Benchmark for Mg54Ag17 (Immm)

Volume
- lab: 20.89 Å³/atom (diffraction)
- calculated, DFT (r2SCAN): 20.38 Å³/atom